Calculated properties

TlInMnSnI₆ (space group R3) was studied in TASK, where its theoretical band-gap energy equals 2.18 eV. 2H delafossite cuprous chromite (↑↑ spin arrangement) was studied in DFT (PBEsol), where its unit cell dimension a equals 2.964 angstrom, its cell length c equals 11.31 angstrom, its crystal density equals 5.693 g cm⁻³ and its average nearest-neighbour interatomic distance equals 1.870 angstrom. In experiments on CuCrO2 (P63/mmc), a = 2.974, c = 11.4 Å (diffraction). Sb4TeSe3Cl4 (space group P3m1) was studied in MACE-MPA-0+D3(BJ) (machine-learned potential), where its volume per atom equals 30.3 A^3/atom. Within r²SCAN+rVV10, C₈H₁₂S₄ (space group P1̄) (remark: doubtful) is found to have an effective mass of electrons of 2.55 m_0. Within rVV10, V₂ReS₆ (space group Cm) (-0.75% uniaxial strain parallel to [010]) is found to have a volume per atom of 17.5 A^3/atom. Within rVV10, C₁₆H₁₁BrO (space group P1) (remark: without LO-TO splitting) is found to have a top zone-centre optical mode of 3149 cm^-1. La2SbSe (space group Fd-3m) (+2.4% biaxial strain in the (001) plane, other dimensions held) was studied in r2SCAN meta-GGA, where its average nearest-neighbour interatomic distance equals 3.146 angstrom, its distance from selenium to the closest atom in its first coordination shell equals 3.123 angstrom and its maximum first-shell bond length around selenium equals 3.214 angstrom. Within r2SCAN meta-GGA, Pd₅Cu₄ (space group I4/mmm) (-1% (100) biaxial strain) is found to have a density of states within about 0.2 eV of the Fermi energy of 0.691 states/eV per atom, an E_strained − E_unstrained of 2.111 meV per atom and an average in-plane stress (σxx + σyy)/2 (tensile > 0) of -2.469 GPa.